{"compound": "rhombohedral SiSb3", "space_group": "R-3m", "method": "PET-MAD-S 1.6 (machine-learned potential)", "min. optical phonon freq. at Γ (imag. as negative) [cm-1]": 42.27}
{"compound": "coesite (SiO2)", "system": "under biaxial strain of -2% in the (100) plane", "method": "non-SCC DFTB (tight binding)", "mean atomic volume [Å³/atom]": 10.7, "measured": "unstrained SiO2 (C2/c): volume = 11.45 Å³/atom (diffraction)"}
{"compound": "monoclinic PbCuF4", "space_group": "C2/m", "method": "PBEsol+SOC", "magnetization M [Bohr magnetons per atom]": 0.17}
{"compound": "hexagonal NbMoIr6", "space_group": "P-6m2", "method": "r2SCAN meta-GGA", "DOS within ~0.2 eV of E_F [states/eV per atom]": 0.467}
{"compound": "monoclinic Gd3SbO3", "space_group": "C2/m", "method": "CHGNet 0.3.0 (machine-learned potential)", "remark": "not the ground state", "mean atomic volume [Å³/atom]": 19.6, "measured": "volume = 19.30 Å³/atom (293 K, diffraction)"}
{"compound": "tetragonal Fe3Pt12Al", "space_group": "P4/mmm", "system": "under biaxial strain of +0.75% in the (001) plane", "method": "PBEsol+DMFT", "highest long-lived on-site d-electron moment in the paramagnetic (PM) phase [μ_B]": 2.878, "maximum instantaneous local moment of a d shell [μ_B]": 3.020}
{"compound": "rhombohedral VS2H", "space_group": "R3m", "system": "[1-100] axis strained uniaxially by +2%", "method": "r2SCAN-L", "reciprocal of the direction-averaged inverse hole effective mass [m₀]": 1.587}
{"compound": "C18H8N4O2", "space_group": "C2/m", "system": "at 4 GPa", "method": "r2SCAN+D3(BJ)", "lattice parameter a [Å]": 9.908, "unit cell dimension b [Å]": 15.59, "cell length c [Å]": 3.435, "theoretical density [g/cm³]": 1.955, "average nearest-neighbour interatomic distance [Å]": 1.198, "smallest first-neighbour distance of hydrogen [Å]": 1.080, "measured": "C18H8N4O2 (C2/m): a = 10.591, b = 16.035, c = 3.802 Å (296 K, X-ray diffraction, on the paper's own axes)"}
{"compound": "tetragonal AgBaOH", "space_group": "P4/nmm", "method": "GGA-PBEsol", "DOS within ~0.2 eV of E_F [states/eV per atom]": 0.116}
{"compound": "Ti3Co3RuAl", "space_group": "C2221", "method": "r2SCAN meta-GGA", "lattice parameter a [Å]": 5.950, "unit cell dimension b [Å]": 11.95, "cell length c [Å]": 5.947, "theoretical density [g/cm³]": 7.045, "average nearest-neighbour interatomic distance [Å]": 2.539}
{"compound": "trigonal RuIr3Ni4Ge4", "space_group": "P3m1", "method": "GGA-PBEsol", "formation energy [eV atom⁻¹]": -0.17}
{"compound": "trigonal Hf2Ni4ZnGa", "space_group": "P-3m1", "method": "PET-OMat-S (machine-learned potential)", "remark": "without LO-TO splitting", "ω_max(Γ) [cm-1]": 256}